Sc$_{4}$RhCo$_{2}$Zn (R$\bar{3}$m, rhombohedral), iridium replacing rhodium, 1 in every 4 substituted / DFT (PBEsol) / electronic DOS in a window of about ±0.4 eV centered on the Fermi energy 0.576 states/eV per atom / total spin magnetic moment of the cell 0.000 μB / max. atomic spin moment m$_{s}$ 0.000 μB
Ru2Al3 (I4/mmm), Co substituting for Ru, 1 in 10 / hybrid DFT (HSE06) / electronic DOS in a window of about ±0.4 eV centered on the Fermi energy 0.187 states/eV per atom
La$_{3}$Ir$_{2}$ (R$\bar{3}$, rhombohedral) / hybrid DFT (HSE06) / electronic DOS in a window of about ±0.4 eV centered on the Fermi energy 0.646 states/eV per atom
Zr$_{7}$TaC$_{4}$N$_{4}$ (Pm, monoclinic), molybdenum replacing zirconium (site 3 of 7), 1 in every 21 substituted / optPBE-vdW / electronic DOS in a window of about ±0.4 eV centered on the Fermi energy 0.321 states/eV per atom
VW2Pd12 (I4/m) / BEEF-vdW / electronic DOS in a window of about ±0.4 eV centered on the Fermi energy 0.843 states/eV per atom / alloy formation enthalpy from the I4/m parent compounds VPd$_{4}$ and WPd$_{4}$ -0.518 meV atom⁻¹
Ca$_{3}$ZnN (Pm$\bar{3}$m, cubic) / DFT (LDA) / electronic DOS in a window of about ±0.4 eV centered on the Fermi energy 0.681 states/eV per atom
Rb2LiCdF6 (Fm-3m), neutral Li-on-Cd antisite, 40-atom cell / r2SCAN+SOC (remark: doubtful: the average over energy may be far from the value at the Fermi level itself, and can even change the other way) / electronic DOS in a window of about ±0.4 eV centered on the Fermi energy 0.903 states/eV per atom
Cr4AlTe8 (F-43m), neutral Te vacancy (3-fold site), 26-atom cell / hybrid DFT (HSE06) / electronic DOS in a window of about ±0.4 eV centered on the Fermi energy 0.204 states/eV per atom / spin polarisation near the Fermi level 49.45 % / total spin magnetic moment of the cell 24.04 μB / max. atomic spin moment m$_{s}$ 3.610 μB
L12 TaRh$_{3}$, magnesium replacing tantalum, 1 in every 8 substituted / optB88-vdW / electronic DOS in a window of about ±0.4 eV centered on the Fermi energy 0.681 states/eV per atom
Sc4PtCu2Ga (R-3m), Y substituting for Sc (14-fold site), 1 in 16 / hybrid DFT (HSE06) / electronic DOS in a window of about ±0.4 eV centered on the Fermi energy 0.494 states/eV per atom
Ti$_{6}$Sn$_{2}$O (P$\bar{3}$m1, trigonal), neutral interstitial tin, 27-site supercell / DFT (r2SCAN) / electronic DOS in a window of about ±0.4 eV centered on the Fermi energy 0.801 states/eV per atom
Hf$_{5}$Ga$_{6}$ (Cmmm, orthorhombic) / DFT (r2SCAN) / electronic DOS in a window of about ±0.4 eV centered on the Fermi energy 0.443 states/eV per atom
Pd$_{5}$BiSe$_{2}$, two-dimensional crystal / BEEF-vdW / electronic DOS in a window of about ±0.4 eV centered on the Fermi energy 0.577 states/eV per atom
SnSb$_{3}$ (R$\bar{3}$m, rhombohedral), silicon replacing antimony, 1 in every 24 substituted / hybrid DFT (HSE06) / electronic DOS in a window of about ±0.4 eV centered on the Fermi energy 0.273 states/eV per atom
HfTa$_{2}$TiO$_{8}$ (Cm, monoclinic), fluorine replacing oxygen (site 4 of 8), 1 in every 24 substituted / DFT (PBEsol) / electronic DOS in a window of about ±0.4 eV centered on the Fermi energy 0.196 states/eV per atom
SrNiCu$_{2}$ (R3m, rhombohedral) / DFT (PBEsol) / electronic DOS in a window of about ±0.4 eV centered on the Fermi energy 0.518 states/eV per atom
Ca$_{3}$Au$_{4}$Zn$_{7}$ (P$\bar{1}$, triclinic), neutral missing zinc atom (next to 4 Au, 4 Ca and 3 Zn), 28-site supercell / r2SCAN+SOC / electronic DOS in a window of about ±0.4 eV centered on the Fermi energy 0.383 states/eV per atom
Ta2PdS6 (C2/m), V substituting for Ta, 16.7% V / vdW-DF3-opt1 / electronic DOS in a window of about ±0.4 eV centered on the Fermi energy 0.178 states/eV per atom
MoAl5 (C2/c), Sr substituting for Mo, 1 in 6 / DFT (r2SCAN) / electronic DOS in a window of about ±0.4 eV centered on the Fermi energy 0.290 states/eV per atom
Hf$_{2}$Co$_{3}$NiSi$_{4}$ (P$\bar{4}$m2, tetragonal), tantalum replacing hafnium, 1 in every 8 substituted / DFT (r2SCAN) / electronic DOS in a window of about ±0.4 eV centered on the Fermi energy 0.430 states/eV per atom / spin polarisation near the Fermi level 0.05 % / max. atomic spin moment m$_{s}$ 0.889 μB
Pt$_{2}$Si$_{3}$ (P6$_{3}$/mmc, hexagonal) / TASK / electronic DOS in a window of about ±0.4 eV centered on the Fermi energy 0.224 states/eV per atom
Co$_{20}$Al$_{3}$B$_{6}$ (Fm$\bar{3}$m, cubic) / r2SCAN+rVV10 / electronic DOS in a window of about ±0.4 eV centered on the Fermi energy 0.870 states/eV per atom / spin polarisation near the Fermi level -52.36 % / max. atomic spin moment m$_{s}$ 1.539 μB; vs measured: ordered moment = 0.6 μB (for Co, thermomagnetic measurement)
Pt$_{2}$CuAl (P4/mmm, tetragonal), lithium replacing aluminum, 25% Li substitution / hybrid DFT (HSE06) / electronic DOS in a window of about ±0.4 eV centered on the Fermi energy 0.235 states/eV per atom
HfTiGe (P31m, trigonal), neutral missing germanium atom (next to 6 Hf and 3 Ti), 27-site supercell / hybrid DFT (HSE06) / electronic DOS in a window of about ±0.4 eV centered on the Fermi energy 0.459 states/eV per atom